DFT results

HSE06 gives a Co_Ge center in kesterite Cu2ZnGeS4 (1/5 substitution) a calculated widest gap near the Fermi level of 1.569 eV, a calculated gap between filled and empty levels of 0.000 eV, a net spin moment of the cell of 1 μB and a largest spin moment on one atom of 2.309 μB. In experiments on undoped Cu2ZnGeS4 (I-4), the band gap is 2.07 eV (300 K, optical transmission).